Computed values

At the r2SCAN level, Ga2O3 (R-3) shows an electron effective mass m* of 0.27 m_0. In the lab, Ga2O3 (beta, monoclinic, C2/m) shows an electron mass of 0.28 m_e.

According to r2SCAN, Ti2Ni2Cu3 (C2/m) has a R at λ = 450 nm of 55 %, a R at λ = 550 nm of 55 %, a R at λ = 633 nm of 52 % and a R at λ = 650 nm of 51 %.